Computed values

compound  space group  observed  functional  shear modulus [GPa]  Young's modulus [GPa]
Pt5Al3  Pbam  -  DFT (PBEsol)  73  196.4
zircon-type HoCrO4  -  -  r2SCAN+U  53  143
Rb2LiNbSe4  Fddd  -  r2SCAN+rVV10  6  16
BaAl(BO3)F2  P6_3/m  -  r2SCAN meta-GGA  44  111
Ti4ON3  Pm-3m  -  r2SCAN meta-GGA  177  440
B2 FeRh  Pm-3m  Young's modulus 170 GPa (measured Young's modulus)  r2SCAN meta-GGA  86  227
FeCoP  Pnma  -  r2SCAN meta-GGA  107  270
GeV2O6  P-1  -  r2SCAN+U  70  182
WRu5Si4  P4/mmm  -  r2SCAN meta-GGA  126  331
Ba2InSbS5  Pnma  -  r2SCAN+rVV10  18  45.8
Sr(SCN)2  C2/c  -  r2SCAN meta-GGA  15  39
YInO3  Pnma  -  r2SCAN meta-GGA  63  169
Pb3O4  Pbam  -  r2SCAN+rVV10  28  72
Y4InN3  P6_3/mmc  -  r2SCAN meta-GGA  79  194
Ti3Ge  I-4  -  r2SCAN meta-GGA  64  165
Sc4Pd7Ge6  Im-3m  -  r2SCAN meta-GGA  54  143